Calculated properties

TiV intermetallic [Pm, #6]
functional: r²SCAN
remark: metallic, and in good metals electrons carry most of the heat
bulk over shear modulus: 2.46
longitudinal sound speed: 5.74 km/s
transverse sound speed: 2.95 km/s
mean sound speed: 3.30 km/s
Debye temperature: 391 K
minimum lattice thermal conductivity: 1.0 W/(m K)
lab value: TiV (alloy, Im-3m): Debye temperature = 262 K (calorimetric, low-temperature specific heat)

C$_{10}$H$_{16}$Cl$_{2}$N$_{4}$O$_{8}$ [P-1, #2]
functional: r2SCAN+rVV10
bulk over shear modulus: 2.54
longitudinal sound speed: 3.95 km/s
transverse sound speed: 2.01 km/s
mean sound speed: 2.25 km/s
Debye temperature: 320 K
minimum lattice thermal conductivity: 1.0 W/(m K)

strontium nickel hafnium sulfide (Sr$_{2}$NiHfS$_{5}$) [Cmc2$_{1}$, #36]
functional: r²SCAN
bulk over shear modulus: 1.94
longitudinal sound speed: 4.30 km/s
transverse sound speed: 2.38 km/s
mean sound speed: 2.65 km/s
Debye temperature: 280 K
minimum lattice thermal conductivity: 0.63 W/(m K)

PaOBr3 [C2/m]
functional: r2SCAN+rVV10
bulk over shear modulus: 2.08
longitudinal sound speed: 2.40 km/s
transverse sound speed: 1.30 km/s
mean sound speed: 1.45 km/s
Debye temperature: 141 K
minimum lattice thermal conductivity: 0.30 W/(m K)

HfTi$_{2}$Al$_{5}$ intermetallic [I4/mmm, #139]
functional: r²SCAN
remark: metallic, and in good metals electrons carry most of the heat
bulk over shear modulus: 1.37
longitudinal sound speed: 6.70 km/s
transverse sound speed: 4.08 km/s
mean sound speed: 4.50 km/s
Debye temperature: 528 K
minimum lattice thermal conductivity: 1.3 W/(m K)

scheelite-type LiScF$_{4}$
functional: r²SCAN
bulk over shear modulus: 2.97
longitudinal sound speed: 6.53 km/s
transverse sound speed: 3.15 km/s
mean sound speed: 3.54 km/s
Debye temperature: 484 K
minimum lattice thermal conductivity: 1.5 W/(m K)

Y$_{4}$GaTe$_{2}$S [P2/m, #10]
functional: r2SCAN+rVV10
remark: metallic, and in good metals electrons carry most of the heat
bulk over shear modulus: 1.66
longitudinal sound speed: 4.69 km/s
transverse sound speed: 2.71 km/s
mean sound speed: 3.01 km/s
Debye temperature: 302 K
minimum lattice thermal conductivity: 0.64 W/(m K)

TiPt$_{2}$Al$_{4}$ intermetallic [R-3m, #166]
functional: r²SCAN
remark: metallic, and in good metals electrons carry most of the heat
bulk over shear modulus: 2.48
longitudinal sound speed: 5.40 km/s
transverse sound speed: 2.76 km/s
mean sound speed: 3.10 km/s
Debye temperature: 367 K
minimum lattice thermal conductivity: 0.97 W/(m K)

NaZn4P3 [R-3m]
functional: r²SCAN
bulk over shear modulus: 1.59
longitudinal sound speed: 5.01 km/s
transverse sound speed: 2.93 km/s
mean sound speed: 3.25 km/s
Debye temperature: 366 K
minimum lattice thermal conductivity: 0.87 W/(m K)

La$_{4}$IrAsSe$_{2}$ [P2/m, #10]
functional: r2SCAN+rVV10
remark: metallic, and in good metals electrons carry most of the heat
bulk over shear modulus: 2.37
longitudinal sound speed: 3.89 km/s
transverse sound speed: 2.02 km/s
mean sound speed: 2.26 km/s
Debye temperature: 220 K
minimum lattice thermal conductivity: 0.47 W/(m K)

cesium chromium oxide (Cs$_{2}$CrO$_{4}$) [Pnma, #62]
functional: r²SCAN
bulk over shear modulus: 2.12
longitudinal sound speed: 3.12 km/s
transverse sound speed: 1.68 km/s
mean sound speed: 1.87 km/s
Debye temperature: 201 K
minimum lattice thermal conductivity: 0.47 W/(m K)

CaMnSi [P4/nmm]
functional: r2SCAN+rVV10
bulk over shear modulus: 1.30
longitudinal sound speed: 6.05 km/s
transverse sound speed: 3.73 km/s
mean sound speed: 4.12 km/s
Debye temperature: 448 K
minimum lattice thermal conductivity: 1.0 W/(m K)